Benchmark for Nd2Fe12P7 (P-6)

### Lattice constant a
| source | value | notes |
|---|---|---|
| GGA-PBE | 9.029 Å | calculated |
| expt. | 9.28 Å | diffraction |

### Volume
| source | value | notes |
|---|---|---|
| r²SCAN | 13.19 Å³/atom | calculated |
| GGA-PBE | 12.39 Å³/atom | calculated |
| expt. | 13.16 Å³/atom | diffraction |

### Lattice constant c
| source | value | notes |
|---|---|---|
| GGA-PBE | 3.686 Å | calculated |
| expt. | 3.705 Å | diffraction |